Computed values

Q: What does r2SCAN give for cubic boron arsenide (remark: doubtful)?
A: The electron band mass is 0.29 m_0.

Q: What does r2SCAN give for iridium oxide (#136) (+2.4% biaxial strain parallel to (001))?
A: The volume per atom is 11.0 Å3/atom.
Experiment gives unstrained IrO2 (P42/mnm) a volume of 10.68 Å³/atom (diffraction).

Q: What does SevenNet-l3i5 (machine-learned potential) give for NbN (Fm-3m)?
A: The volume per atom is 11.0 Å3/atom.
In the lab, it shows a volume of 10.57 Å³/atom (diffraction).

Q: What does LDA give for cadmium zirconate (#148)?
A: The B$_{0}$ is 164 GPa.

Q: What does PBEsol give for B19 MoIr (Pmma)?
A: The B$_{0}$ is 342 GPa.

Task: estimate the PBE+D3(BJ) result for 2H-silicon carbide (#186) (-2.25% biaxial strain parallel to (10$\bar{1}$0)).
Answer: theoretical bandgap 2.18 eV
Measurements on unstrained SiC (2H, P63mc) find a band gap of 3.2 eV.

Q: What does PBEsol give for beryllium (#194)?
A: The ρλ figure of merit for c-axis transport is 23.83 10⁻¹⁶ Ω m².

Task: estimate the PBEsol result for NbAs2 (C2/m).
Answer: a 9.334 Å, b lattice parameter 3.365 Å, unit-cell edge length c 7.772 Å, ρ 7.583 g/cc, avg. NN distance r$_{NN}$ 2.597 Å and lattice angle β of the conventional cell 119.4 °
As measured, NbAs2 (C2/m) has a = 9.402, b = 3.395, c = 7.821 Å (powder X-ray diffraction, on the paper's own axes) and a density of 7.41 g/cm³ (monoclinic).